Calculated properties

NaNbWO6 (P-421m), -1% biaxial strain in the (001) plane | DFT-HSE06 | computed Eg (direct) 3.933 eV | ΔE vs. the undeformed cell 2.461 meV per atom | avg. in-plane stress (+ = tension) -2.918 GPa
C32H16O6 (P2_1/c) | M06-SX | computed Eg (direct) 1.789 eV
ordered AgCd0.5Zn1.5GaS4 (P1), ε_[010] = +1.5%, uniaxial | DFT-HSE06 | computed Eg (direct) 2.691 eV
ordered Sr0.5Ca0.5S2 (P4/nbm) | GW (G₀W₀@r2SCAN) | computed Eg (direct) 3.094 eV | median optical transition energy 7.899 eV
Au2InGaSe2Te2 (C2) | DFT-HSE06 | computed Eg (direct) 0.181 eV
low-temperature monoclinic BaBiO3 (P21/c) | SOGGA (remark: doubtful: the gap is so narrow that the bands may be crossed or inverted) | computed Eg (direct) 0.915 eV
Zn5HgSe3Te3 (P3m1), under 1.5 GPa | DFT-HSE06 | computed Eg (direct) 1.291 eV | median optical transition energy 5.580 eV
tin zinc sulfide SnZnS2 (P6_3mc), same cell size and shape as SnZnSe2 | GW (G₀W₀@r2SCAN) | computed Eg (direct) 2.159 eV
AlSCl (R3m) | DD-r2SCANH | computed Eg (direct) 6.506 eV | median optical transition energy 10.67 eV
alpha-tin(II) sulfide (Pnma), -0.8% equibiaxial strain in (001) | DFT-PBEsol (remark: doubtful: it relaxed to a cell whose proportions differ from the given one's by over 8%) | computed Eg (direct) 0.658 eV [observed: unstrained SnS (orthorhombic layered Pmcn, Pnma): smallest direct gap = 1.29 eV (300 K, polarised photoluminescence)]
SnSeO (P3_1), -0.5% equibiaxial strain in (0001) | DFT-HSE06 | computed Eg (direct) 2.365 eV
Ga2B2P3Sb (R3m), +4.5% equibiaxial strain in (0001) | TPSSh | computed Eg (direct) 0.744 eV
C22H24S4 (P-1) | rVV10 (remark: doubtful: the cell isn't fully relaxed) | computed Eg (direct) 1.633 eV
alpha-germanium monoselenide (Pnma), under 2 GPa | HSE12 | computed Eg (direct) 1.539 eV [observed: GeSe (orthorhombic layered, Pnma) at ambient pressure: smallest direct gap = 1.21 eV (300 K, photoreflectance)]
Al7P2As3Sb2 (Cm) | vdW-DF2 | computed Eg (direct) 0.950 eV
cesium aluminum hydride Cs2AlH5 (P4/mmm) | optB88-vdW | computed Eg (direct) 2.580 eV
ordered GeSe0.5Te0.5, 2D form, uniaxial strain of -1.5% parallel to the shortest primitive vector | GW (G₀W₀@r2SCAN) | computed Eg (direct) 1.104 eV
Al2PAs (Pmn21) | GW (G₀W₀@HSE06) | computed Eg (direct) 2.483 eV
C2H12B2N2 (P2_1/c) | DFT-HSE06 | computed Eg (direct) 7.776 eV | mh* (harmonic average over directions) 1.917 m₀
In7AlSb8 (Amm2), -3% uniaxial strain along [010] | DFT-HSE06 | computed Eg (direct) 0.432 eV | ΔE vs. the undeformed cell 6.710 meV per atom | uniaxial tensile stress (negative in compression) -2.112 GPa
ordered Ta0.5Nb0.5I3Br (C2) | r2SCAN+D3(BJ) | computed Eg (direct) 0.515 eV
Ga2PAs (Cm), +2% biaxial strain in the (010) plane | GW (G₀W₀@r2SCAN) | computed Eg (direct) 1.778 eV [observed: GaP0.5As0.5 (alloy, F-43m): smallest direct gap = 2.04 eV (polycrystal, 1e+17 carriers per cm³, 300 K, electroreflectance)]
Cd5HgS5Te (P3m1) | DFT-HSE06 | computed Eg (direct) 0.535 eV | mh* (harmonic average over directions) 0.341 m₀
Li9BiSb2 (Immm), -0.75% biaxial strain in the (001) plane | DFT-HSE06 | computed Eg (direct) 1.141 eV | mh* (harmonic average over directions) 0.255 m₀ | ΔE vs. the undeformed cell 0.578 meV per atom | avg. in-plane stress (+ = tension) -0.711 GPa